DFT results

rhombohedral calcium platinum silicide Ca2Pt3Si in R-3m, no. 166 was studied in DFT-r2SCAN, where its calculated band gap equals 0.00 eV.
Within an independent-particle absorption spectrum (r2SCAN+rVV10, shifted to HSE06's gap), LiMgN in Pnma is found to have a Δn(589 nm) of 0.058, a refractive index at a wavelength of 589 nm of 2.16 and a calculated absorption onset relative to the band gap of 0.14 eV.
Within r2SCAN, from the optical spectrum, tetragonal magnesium platinum carbide Mg7Pt2C in I4/mmm, no. 139 is found to have an intraband plasma energy ħω_p of 5.62 eV.
antifluorite diberyllium carbide was studied in r2SCAN, at 300 K with vibrations, where its equilibrium volume at 300 K (r2SCAN + phonons) equals 6.86 Å³ per atom. Measurements on Be2C (Fm-3m) find a volume of 6.77 Å³/atom (diffraction).
monoclinic lithium manganese bromide LiMnBr4 in P21/c, no. 14 was studied in DFT-HSE06, where its net magnetization equals 0.67 Bohr magnetons per atom.
Within DFT-r2SCAN, hexagonal Sr-Ag-Sn compound SrAgSn in P63/mmc, no. 194 is found to have a mass per unit volume of 6.02 g cm⁻³, an energy of cohesion of 3.15 eV per atom and a D(EF) of 0.505 per eV per atom.
tetragonal Ga4AlGeSb4 in I-4, no. 82 was studied in PBEsol, quasi-harmonic to first order, where its direction-averaged linear CTE at 300 K from PBEsol equals 6.1 ppm/°C, its PBEsol mean coefficient of linear thermal expansion (CLTE) between 300 and 1000 K equals 6.7 ppm/°C, its PBEsol Grüneisen parameter γ at 300 K equals 0.67 and its thermal pressure coefficient αK_T at 300 K (PBEsol) equals 0.96 MPa/K.
cubic scandium sulfide ScS2 in Pa-3, no. 205 was studied in the learned potential PET-MAD, at its own relaxed structure and not DFT's, where its mean atomic volume of the MLFF-optimized structure equals 19.88 Å³ per atom, its MLIP formation energy (MLIP-relaxed structures) equals -1.469 eV per atom and its formation energy with respect to competing phases, with relaxations and energies from the same ML interatomic potential equals 368 meV per atom.
Within DFT-r2SCAN, Cu3Au-type Mg3In is found to have a Drude plasma frequency calculated with r2SCAN of 7.82 eV, a r2SCAN resistivity of a square wire of width 8 nm at 300 K of 17.7 micro-ohm cm, an electrical resistivity due to phonon scattering at 77 K, calculated with Ziman's formula and the r2SCAN functional of 1.08 micro-ohm cm, a phonon-limited temperature coefficient of resistivity α (r2SCAN, 300 K) of 0.357 % per K, a Drude momentum relaxation time at T = 300 K calculated with r²SCAN of 13.0 fs and a resistivity anisotropy ρ_max/ρ_min (r2SCAN) of 1.
Within r2SCAN+rVV10, from the Fermi surface, tetragonal Li-Ir compound Li5Ir2 in P4/mbm, no. 127 is found to have a ⟨ωp⟩ of 5.00 eV.
Cu2ZnSiTe4 in Pmn21 was studied in DFT-r2SCAN, where its mass per unit volume equals 5.71 g cm⁻³, its ΔE vs. competing phases equals 11 meV per atom and its energy of cohesion equals 3.10 eV per atom. Experimentally, Cu2ZnSiTe4 (tetragonal) has a density of 5.795 g/cm³ (from X-ray cell).
Cu2P2SeS in Cc was studied in DFT-r2SCAN, where its E_form equals -0.22 eV per atom.